Computed values

r²SCAN+rVV10 gives mullite-type Bi$_2$Fe$_4$O$_9$ a volume per atom of 13.3 Å^3/atom. Experimentally, it has a volume of 13.34 Å³/atom (diffraction).
DFT-r2SCAN gives ReSi$_{23}$O$_{48}$ in P1 a formation energy from the elements of -2.89 eV/atom.
DFT-r2SCAN gives Sm$_2$ErGa$_2$ (301) in P4/mbm a workfunction of 3.36 eV.
r²SCAN+rVV10 predicts that MgRuGe in Pnma has a formation energy from the elements of -0.32 eV/atom.
DFT-HSE06 predicts that Aurivillius-phase Bi$_2$W$_2$O$_9$ in Pbcn has a computed electronic band gap of 3.59 eV. In experiments on Bi2W2O9 (aurivillius-like), the band gap is 3.0 eV.
DFT-r2SCAN predicts that Li$_5$ReN$_4$ (110) in Pmmn has an E$_{surf}$ of 0.98 J/m2.
DFT-r2SCAN predicts that Ru$_3$Al$_2$Ge$_4$ in Cmcm has a magnetization M of 0.00 μB per atom.
DFT-r2SCAN gives BaMg$_6$Zn$_2$ in P4/mmm a magnetization M of 0.00 μB per atom.